When Mn3ZnF8 (P-42m) (+1.2% uniaxial strain along [001]) is calculated with DFT (PBEsol), the highest spin magnetic moment among all atomic sites is 4.465 Bohr magnetons, the strain-induced change in total energy is 0.468 meV/atom and the applied uniaxial stress (σ > 0 for tension) is 1.358 GPa. When HfZrCrN<sub>3</sub> (P3m1, trigonal) (+1.5% [1-100] uniaxial strain, lateral dimensions fixed) is calculated with HSE06 hybrid DFT, the highest spin magnetic moment among all atomic sites is 2.480 Bohr magnetons. We ran LAK on Mn3WO6 (R3) and found that its highest spin magnetic moment among all atomic sites is 4.410 Bohr magnetons. Experiment gives it an ordered moment of 4.2 μB (Ni3TeO6-type, for Mn, 5 K, neutron powder diffraction). We ran DFT (PBEsol) on MnZnTe<sub>2</sub> (P-4m2, tetragonal) and found that its highest spin magnetic moment among all atomic sites is 4.006 Bohr magnetons. We ran TPSS on La2CoO4 (Cmce) (started as Cmc21) and found that its highest spin magnetic moment among all atomic sites is 1.182 Bohr magnetons. In experiments on it, the ordered moment is 2.9 μB (for Co). When Li<sub>4</sub>Co<sub>3</sub>OF<sub>8</sub> (Cm, monoclinic) (under biaxial strain of -2% in the (100) plane) is calculated with DFT (PBEsol), the highest spin magnetic moment among all atomic sites is 2.534 Bohr magnetons, the strain-induced change in total energy is 4.109 meV/atom and the mean in-plane stress (negative in compression) is -3.605 GPa. We ran DFT (PBEsol) on Cs<sub>2</sub>MnS<sub>2</sub> (Ibam, orthorhombic) (+0.75% [001] uniaxial strain) and found that its highest spin magnetic moment among all atomic sites is 4.159 Bohr magnetons, its strain-induced change in total energy is 0.219 meV/atom and its applied uniaxial stress (σ > 0 for tension) is 0.330 GPa. When a sheet of NiO is calculated with HSEsol, the highest spin magnetic moment among all atomic sites is 0.000 Bohr magnetons.